Q: What does PBEsol give for TiN on 2.4 nm HfO2 and 0.7 nm SiO2, cap plane with 1 Sc, contact plane with 4 W, second plane with 2 O?
A: The interfacial work of separation is 4.46 J/m².

Experiment gives URuAl (ZrNiAl type, P-62m) a band gap of 0 eV (a metal, no gap).
Q: What does r2SCAN give for URuAl (No. 189) (non-spin-polarized)?
A: The calculated VBM–CBM gap is 0.00 eV.

Task: estimate the r2SCAN result for KBaScGe2O7 (No. 9).
Answer: mass density 4.61 g/cm^3, energy relative to competing phases -3 meV per atom and cohesive energy per atom 5.46 eV per atom

Q: What does r²SCAN+rVV10 give for the (100) surface plane of LaSb2 (No. 139)?
A: The surface energy σ is 0.63 J/m².

Task: estimate the r²SCAN+rVV10 result for Ni6InTe2 (No. 63).
Answer: mass density 8.92 g/cm^3, cohesive energy per atom 4.24 eV per atom and DOS at the Fermi level 0.556 per eV per atom

Measurements on Cs3OCl (Pnma) find a volume of 34.30 Å³/atom (diffraction).
Task: estimate the r²SCAN+rVV10 result for Cs3OCl (Pnma).
Answer: volume 33.2 Å3/atom

Q: What does r2SCAN give for Ir2ZnAl (No. 225)?
A: The magnetic moment is 0.00 μB/atom.

Task: estimate the r2SCAN result for a neutral vacant silicon site (Vac(Si)) in LiSiBO4 (No. 20) (Si-rich limit).
Answer: formation energy 12.99 eV

Q: What does an estimate of Eu²⁺'s light (r²SCAN+U ΔSCF and a learned potential's force constants) give for BaCaSiS4 (No. 62)?
A: The estimated ΔE_Stokes(Eu²⁺) is 0.42 eV and the estimated Eu²⁺ emission bandwidth at room temperature is 253 meV.

Q: What does r2SCAN give for antifluorite Be2Si?
A: The enthalpy of formation is 0.25 eV per atom.

Q: What does r²SCAN+U give for a neutral vacant oxygen site (Vac(O)) in Ruddlesden-Popper Sr2CoO4?
A: The total magnetic moment difference (cell with one vacancy minus perfect cell) is 2 μ_B.

Q: What does PBE give for the (110) surface plane of face-centered cubic Rh?
A: The surface energy σ is 2.43 J/m².

Task: estimate the r2SCAN result for BaAuSn (No. 44).
Answer: volume 29.4 Å3/atom

Q: What does r2SCAN give for TiNbPd8 (No. 25)?
A: The magnetic moment is 0.00 μB/atom.

Task: estimate the r2SCAN result for an interstitial hydrogen atom (H(i)) in AcIr3B2 (No. 191).
Answer: E_b of one added H atom -0.59 eV, relaxation volume of one H interstitial 4.1 Å^3 and ΔM_tot of the cell on adding one H atom 0.00 μ_B

Task: estimate the rev-vdW-DF2 result for vacancy-ordered double perovskite Cs2SnBr6.
Answer: volume 35.2 Å3/atom

Q: What does r²SCAN+rVV10 give for CuBeSeI (No. 115)?
A: The volume is 21.7 Å3/atom.

Task: estimate the VASP (PBEsol with hybrid band edges) result for magnesium-doped InSe with a dopant concentration of 10^16.65 cm⁻³, grown at 600 °C and anion share 0.8 (remark: in holes, at the solubility limit).
Answer: log₁₀ of the upper limit on doping in cm⁻³ 1.120

Q: What does r2SCAN give for YPtSn (No. 189)?
A: The volume is 21.7 Å3/atom.

Task: estimate the r2SCAN result for the (201) surface of BaY2NiO5 (P4/mbm) (no spin).
Answer: surface energy σ 1.64 J/m²

Q: What does r²SCAN+rVV10 give for ThZr3Sb (No. 139) (non-spin-polarized)?
A: The enthalpy of formation is -0.47 eV per atom.

Q: What does r2SCAN give for the (110) surface plane of TiFeOsSi (No. 216) (non-spin-polarized)?
A: The surface energy σ is 2.84 J/m².

Task: estimate the PET-MAD, on a structure that it relaxed and DFT didn't result for the (10-12) surface plane of YPt2Sn (No. 194).
Answer: oxygen adatom adsorption energy E_ad predicted by an ML potential on its own relaxed structure -1.12 eV, CO adsorption energy from relaxation with a machine-learned potential -1.45 eV and adsorption energy difference E_ads(O) − E_ads(CO) from MLIP relaxations 0.32 eV

Q: What does r²SCAN+rVV10 give for Ca4Y6Pt7Si3 (No. 38)?
A: The magnetic moment is 0.00 μB/atom.

Task: estimate the RPBE result for the (001) surface plane of GdCo2Ni2B (No. 35).
Answer: adsorption energy of atomic nitrogen at the GGA-RPBE level -0.51 eV

Task: estimate the r2SCAN result for the (001) surface plane of CeCo4B4-type YRh4B4.
Answer: surface energy σ 1.75 J/m²

Task: estimate the r²SCAN+rVV10 result for the (0001) surface plane of rhombohedral LaOF (No. 166).
Answer: ionisation energy 6.01 eV

Measurements on Yb3GeO (Pnma) find a volume of 21.44 Å³/atom (diffraction).
Q: What does r²SCAN+rVV10 give for Yb3GeO (No. 62)?
A: The volume is 19.9 Å3/atom.

Q: What does our DFT code (PBE-D4) give for BPO4 with the ATS framework at 470 K and 1 bar (unary SF6 adsorption)?
A: The activation barrier for intracrystalline diffusion is 0.263 RT.

Task: estimate the r2SCAN result for HfV2Ga4 (No. 139).
Answer: volume 15.1 Å3/atom

Task: estimate the HSE06 result for InAlS3 (No. 169).
Answer: volume 24.0 Å3/atom

Task: estimate the HSE06 result for YInSe2 (R-3m).
Answer: calculated VBM–CBM gap 1.17 eV